First-principles data

AuInS (space group P21/c, no. 14) was studied in DFT (r2SCAN), where its Au root mean square displacement (1D RMSD) at 0 K equals 0.036 Å, its In root mean square displacement (1D RMSD) at 0 K equals 0.041 Å and its S root mean square displacement (1D RMSD) at 0 K equals 0.051 Å.

Within HSE06 + spin-orbit coupling, HfSe3 (space group P21/m) is found to have a Seebeck coefficient S (undoped, DOS scattering, 600 K) of -119 uV/K and a Seebeck coefficient S (undoped, DOS scattering, 900 K) of -174 uV/K.

BaCd2 (space group Imma, no. 74) was studied in DFT (r2SCAN), where its unscreened plasma frequency equals 2.8 eV, its v_F,rms equals 0.41 ×10⁶ m/s, its Fermi-level density of states g(E_F) summed over spin equals 0.57 per eV per atom, its λ_e-ph equals 0.51, its λ_tr equals 0.55 and its phonon energy at which the cumulative transport electron-phonon coupling reaches half its total equals 6.7 meV.

Within r2SCAN+rVV10, PdSeO3 (space group P21/m, no. 11) (at 600 K) is found to have a κ_L of 4.0 W/m-K, a κ_lat without phonon-isotope scattering of 4.0 W/m-K, a lattice thermal conductivity at a crystallite size of 100 nm of 3.2 W/m-K, a lattice component of thermal diffusivity of 1.6 mm²/s, an isochoric volumetric heat capacity of 2.54 MJ/(m³ K) and a heat-capacity-weighted anharmonic linewidth-to-frequency ratio in percent of 2.2.

Within HSE06 + spin-orbit coupling, Th2Re2Si2C (space group C2/m, no. 12) is found to have an intrinsic thermopower along the third most conductive direction at 300 K of 15 uV/K, an intrinsic thermopower along the third most conductive direction at 600 K of 35 uV/K and an intrinsic thermopower along the third most conductive direction at 900 K of 53 uV/K.

Na2Ti3Cl8 (space group C2/m, no. 12) was studied in r2SCAN+U, where its V/N equals 24.5 Å³ per atom. When Na2Ti3Cl8 (R-3m) is measured, the volume is 24.20 Å³/atom (diffraction).

Within r2SCAN and r2SCAN+rVV10, SrCaZnSb2 (space group Cmc21, no. 36) is found to have a static dielectric constant of 17.8.

Within DFT (r2SCAN), BaAuGa (space group P213, no. 198) is found to have a vib. free energy (50 K) of 17 meV per atom, a vib. free energy (100 K) of 8 meV per atom, a vib. free energy (200 K) of -24 meV per atom, a vib. free energy (298 K) of -67 meV per atom, a vib. free energy (600 K) of -245 meV per atom and a vib. free energy (1000 K) of -541 meV per atom.

2H-LiNbS2 was studied in r2SCAN + spin-orbit coupling (remark: The undoped crystal's own electrons and holes change the coefficient by 10 μV/K or more up to 10¹⁸ per cm³ at 900 K, and the second set's often at heavier doping and lower temperature too. Those values hang on the gap, and on giving electrons and holes the same relaxation time. r2SCAN usually makes a gap too narrow. HSE06 gives these bands a gap of 1.13 eV), where its intrinsic carrier concentration at 600 K equals 3.1e+16 cm^-3 and its intrinsic carrier concentration at 900 K equals 8.7e+17 cm^-3.

α-quartz GeO2 (space group P3121) was studied in DFT (r2SCAN), where its max. EO coefficient r_ij equals 0.99 pm/V, its maximum electro-optic figure of merit n³r equals 4.93 pm/V and its highest n³r normalized by the relative permittivity in the field direction equals 0.84 pm/V.

WN (space group Pm-3m) was studied in DFT (r2SCAN), where its W root mean square displacement (1D RMSD) at 0 K equals 0.026 Å and its N root mean square displacement (1D RMSD) at 0 K equals 0.048 Å.

Cu2Fe2Ge4O13 (space group P21/m, no. 11) was studied in r2SCAN+U and HSE06, where its frequency of the highest polar LO mode equals 1027 cm⁻¹.